Computed values

InLi (space group Pm-3m, #221) | r²SCAN+D4 | D(E) averaged from about 0.2 eV below to about 0.2 eV above EF: 0.281 states/eV per atom | mean carrier speed at the Fermi energy: 12.83 10⁵ m/s
LuScSiGeO7 (space group P1) | MACE-MPA-0 (machine-learned potential) | isotropic shear modulus μ (Hill approximation): 59.65 GPa | Young's modulus (Voigt–Reuss–Hill average): 157.4 GPa | highest zone-center phonon frequency of the computed cell: 979.9 cm⁻¹ | E_mix (ref. LuScSi2O7 and LuScGe2O7, both C2): 4.659 meV atom⁻¹ | Hill-averaged Poisson ratio: 0.320 | isotropic aggregate VP: 6.624 km/s
ZnSnSeTe (space group R3m, #160), neutral vacant Zn site, 28-atom cell, chemical potentials of the pure elements | PET-MAD-S 1.6 (machine-learned potential) (remark: doubtful: it includes the strain energy of another functional's geometry) | formation energy: 1.1 eV
rock-salt silver(I) chloride (space group Fm-3m, #225), (001) surface plane, thickness t = 5.4 Å | GGA-PBEsol | CBM depth below vacuum: 4.5 eV [measured: AgCl (Fm-3m): electron affinity = 3 eV]
zinc-blende tin monocarbide (space group F-43m, #216), (110) surface plane, slab thickness 8.9 Å, H-passivated | PET-MAD-S 1.6 (machine-learned potential) | E_surf with the bulk solid and H2 molecules as reference states: -0.088 J/m²
zinc(II) selenide, (110) surface plane, thickness t = 11.9 Å | HSE06@PBE | CBM depth below vacuum: 3.6 eV [measured: electron affinity = 4.12 eV ((110) face, photoemission ionisation energy minus band gap)]
Ga3P2As (space group P3m1), (11-20) surface, 5.8 Å film | MS2 | CBM depth below vacuum: 5.0 eV
HfSn3Se8 (space group P-3m1), sheet, 2 layers | optB88-vdW | ionisation energy: 6.2 eV
gamma-gallium(II) selenide, atomically thin sheet, number of layers: 1 | vdW-DF-cx | CBM depth below vacuum: 3.5 eV [measured: GaSe (phase not stated): electron affinity = 3.35 eV]
CdZn2S3 (space group P3m1), neutral Zn vacancy (site 1 of 4), 36-atom cell, from the pure elements | GGA-PBE | formation energy: 4.0 eV
wurtzite magnesium telluride (space group P63mc, #186), (10-10) surface plane, thickness t = 15.8 Å | LAK | ionisation energy: 6.1 eV
Pb2SSe (space group Cm, #8) | revTPSS (remark: doubtful: the gap is so narrow that the bands may be crossed or inverted) | calculated band gap: 0.0 eV [measured: PbS0.5Se0.5 (alloy, Fm-3m): band gap = 0.33 eV (300 K)]
aluminium arsenide, film with its surfaces parallel to the (10-10) planes, thickness ≈ 14 Å, N substituted for the outermost As | DFT-LDA | ionisation energy: 5.0 eV
InAl3C2O2 (space group P3m1, #156) | SevenNet-0 (machine-learned potential) | formation energy from the elements: -0.9 eV atom⁻¹
Ga8Te2Se3S3 (space group P3m1, #156), Si substitutional on Ga (site 2 of 8), 1 of 24 replaced | PBE+D3(BJ) (remark: doubtful) | total spin magnetic moment of the cell: 0.308 μ_B | largest single-site spin moment (m_max): 0.027 μ_B
Si2SnC (space group P31m, #157) | PET-MAD-S 1.6 (machine-learned potential) | bulk modulus B0: 112 GPa
Si2CGe (space group R3m, #160), neutral interstitial Ge, calculated in a cell of 28 atoms | GGA-PBE | D(E) averaged from about 0.4 eV below to about 0.4 eV above EF: 0.193 states/eV per atom
rock-salt BaTe (space group Fm-3m), (110) surface, 19.7 Å film | HSE06 hybrid DFT | calculated band gap: 1.9 eV
GaInP2 (space group P3m1, #156), (11-20) surface plane, thickness t = 10.0 Å | r²SCAN+D3(BJ) | ionisation energy: 5.5 eV
Sn3S2Se4, atomically thin sheet | PBE0@PBE | calculated band gap: 2.3 eV
rhombohedral perovskite lanthanum cobalt oxide, neutral vacant Co site, calculated in a cell of 40 atoms | GGA-PBE (remark: doubtful) | spin polarization near EF: -65.14 % | total spin magnetic moment of the cell: 11.86 μ_B | largest single-site spin moment (m_max): 2.048 μ_B
HgZnTe2 (space group R3m), (11-20) surface, 6.8 Å film | PET-MAD-S 1.6 (machine-learned potential) | surface formation energy: 0.3 J/m²
In2Ca2SbAs (space group Pm, #6) | PET-OMAD-S (machine-learned potential) (remark: doubtful: the cell and its end members may not have kept one structure) | E_mix (ref. CaInSb and CaInAs, both R3m): 10.82 meV atom⁻¹
NbSi6C7 (space group R3m, #160), P substitutional on Si (site 5 of 6), 4.17% P substitution | r2SCAN meta-GGA | unit-cell edge length a: 3.106 angstrom | c-axis length: 54.60 angstrom | average of the 4 shortest interatomic distances from the doping site: 1.830 angstrom | change in average atomic volume: -0.286 %
Pd3TaTi2Si2Ge (space group Pm, #6) | SevenNet-0 (machine-learned potential) | isotropic shear modulus μ (Hill approximation): 39.27 GPa | Young's modulus (Voigt–Reuss–Hill average): 109.0 GPa | highest zone-center phonon frequency of the computed cell: 372.5 cm⁻¹ | E_mix (ref. Ti2TaPd3Ge3 and Ti2TaPd3Si3, both Amm2): -8.720 meV atom⁻¹ | Hill-averaged Poisson ratio: 0.388 | isotropic aggregate VP: 4.961 km/s
NbTaC (space group P3m1, #156), Hf substitutional on Nb, 1 of 9 replaced | r2SCAN meta-GGA | D(E) averaged from about 0.4 eV below to about 0.4 eV above EF: 0.340 states/eV per atom
In3NPAs (space group P3m1, #156), Sn substitutional on In (next to 1 As and 3 P), 16.7% Sn substitution | r²SCAN+D3(BJ) | calculated gap between the highest occupied and lowest unoccupied levels: 0.000 eV
ZnNaP (space group P4/nmm, #129), (100) surface plane, thickness t = 8.0 Å | HSEsol | calculated band gap: 1.4 eV
R8 germanium (space group R-3, #148), substitutional In dopant (site 2 of 2), 1 of 32 replaced | rev-vdW-DF2 | D(E) averaged from about 0.4 eV below to about 0.4 eV above EF: 0.198 states/eV per atom
ZnSnSb2 (space group I-42d), (110) surface, 4.5 Å film | GGA-PBEsol | CBM depth below vacuum: 4.3 eV
Ni3Pd (space group P4/mmm, #123), Ag substitutional on Pd, 12.5% Ag substitution | GGA-PBE | unit-cell edge length a: 2.624 angstrom | c-axis length: 14.15 angstrom | average of the 12 shortest interatomic distances from the doping site: 2.667 angstrom | change in average atomic volume: 0.507 %
La3YO6 (space group P3m1), neutral O vacancy (site 6 of 6), 30-atom cell, from the pure elements | GGA-PBE (remark: doubtful: it includes the strain energy of another functional's geometry) | formation energy: 6.4 eV